Calculated properties

rhombohedral GeTe was studied in RPBE, where its V/N equals 29.7 Å³ per atom. Measurements on GeTe (Fm-3m) find a volume of 26.81 Å³/atom (diffraction).
Within SCAN, beta-LiGaO2 is found to have a V/N of 10.7 Å³ per atom. In the lab, it shows a volume of 10.75 Å³/atom (diffraction).
W (space group Im-3m) was studied in SCAN, where its V/N equals 15.6 Å³ per atom. In experiments on it, the volume is 15.85 Å³/atom (diffraction).
Within PBEsol, monoclinic Mo2S3 (space group #11) is found to have a V/N of 15.9 Å³ per atom. As measured, it has a volume of 16.48 Å³/atom (diffraction).
scheelite-type HfGeO4 was studied in BLYP, where its V/N equals 10.9 Å³ per atom. In experiments on it, the volume is 10.34 Å³/atom (diffraction).
Within HSE06, cubic YbAs (space group #225) is found to have a V/N of 24.3 Å³ per atom. In the lab, YbAs (Fm-3m) shows a volume of 23.12 Å³/atom (diffraction).
orthorhombic CsLiSO4 (space group #62) was studied in PBEsol, where its V/N equals 16.1 Å³ per atom. In the lab, it shows a volume of 16.19 Å³/atom (diffraction).
orthorhombic SiS2 (space group Ibam) was studied in optB86b-vdW, where its V/N equals 24.2 Å³ per atom. Measurements on it find a volume of 24.65 Å³/atom (diffraction).